We ran PBEsol on Mn4FeRu3Ni4Ga4 in P-43m (+0.75% uniaxial strain along [111]) and found that its volume per atom is 12 Å3/atom.
When TiCo5 in F-43m, No. 216 (+2.25% (001) biaxial strain) is calculated with PBEsol (remark: doubtful), the volume per atom is 12 Å3/atom.
When Ti2W5 in C2/m, No. 12 ([010] axis strained uniaxially by -0.8%) is calculated with r2SCAN, the volume per atom is 16 Å3/atom.
When Cu3Au-type PdCu3 ([111] axis strained uniaxially by -2%) is calculated with vdW-DF2, the volume per atom is 14 Å3/atom. Experiment gives unstrained PdCu3 (Pm-3m) a volume of 12.56 Å³/atom (diffraction).